formula; symmetry; case; method; remark; result; experiment
BiRuO3; R3c; +1.5% biaxial strain in the (0001) plane, other dimensions held; DFT (PBE); -; "average nearest-neighbor distance ⟨d_NN⟩ 2.154 Å; minimum first-shell coordination distance d_min of O 2.087 Å; maximum first-shell O–neighbour separation r_max 2.101 Å"; -
δ-Pd2Al3; P-3m1; (11-20) plane strained biaxially by +3%, remaining dimensions unchanged; DFT (PBEsol); -; "average nearest-neighbor distance ⟨d_NN⟩ 2.591 Å; minimum first-shell coordination distance d_min of Pd 2.582 Å; maximum first-shell Pd–neighbour separation r_max 3.003 Å"; -
Ag5NiSn2; Pmm2; -; DFT (r2SCAN); -; average volume per atom 17.7 Å3/atom; -
MnFeCO4; Pnma; -; PBE+U; -; net spin moment 0.00 μB per atom; -
NbPBr; P-6m2; -; vdW-DF-C09; -; calculated E_g 0.00 eV; -
Ga2Al3SbAs4; I-4m2; -; DFT (PBEsol); -; "D_calc 4.429 g/cm³; average nearest-neighbor distance ⟨d_NN⟩ 2.486 Å; lattice parameter a 4.086 Å; c 28.83 Å; avg. NN distance at the Sb site (4 neighbors) 2.616 Å"; -
ordered PbS0.5Se0.5; P4/mmm; -; DFT (LDA); -; Debye temperature from elastic constants 230.5 K; -
rutile platinic oxide; P42/mnm; -; MACE-MPA-0 (machine-learned potential); -; average volume per atom 11.3 Å3/atom; -
NiGeS2; P-3m1; on the lattice of NiPtS2; DFT (PBEsol); -; "near-Fermi-level density of states (DOS, window half-width ≈ 0.2 eV) 0.596 states/eV per atom; average v_F 4.608 10⁵ m/s"; -
SnMoS4; P-6m2; -; PET-OMat-S+D3(BJ) (machine-learned potential); doubtful: the cell is unstable against strain in DFT; "elastic stiffness coefficient c44 4.60 GPa; Poisson's ratio from the Hill-averaged bulk and shear moduli 0.305"; -
CuPt-ordered InGaAs2; R3m; -; DFT (PBEsol); -; formation energy from the elements -0.23 eV atom⁻¹; -
Pb3ZrTi2O9; Cmmm; -; DFT (r2SCAN); -; average volume per atom 13.0 Å3/atom; -
TaNb2V3N6; Pm; uniaxial [010] strain of -3%; PET-OMat-S (machine-learned potential); -; "energy difference ΔE with respect to the unstrained lattice 16.86 meV per atom; longitudinal stress in uniaxial tension (+) or compression (−) -18.57 GPa"; -
3R-gallium monoselenide; -; +2.4% (0001) biaxial strain; DFT (LDA); -; average volume per atom 24.1 Å3/atom; unstrained GaSe (P63/mmc): volume 24.24 Å³/atom (diffraction)
CoPd3B2; Fmm2; lattice parameters set to CoNi3B2 values; DFT (PBEsol); -; "near-Fermi-level density of states (DOS, window half-width ≈ 0.2 eV) 0.558 states/eV per atom; max. atomic spin moment m_s 0.000 μB"; -
ordered CdS0.5Se0.5; Cm; Cm chemical order, 56% hetero-pairs; DFT (LDA); -; ΔE relative to the Cm ordered structure (44% unlike pairs) -2.326 meV per atom; -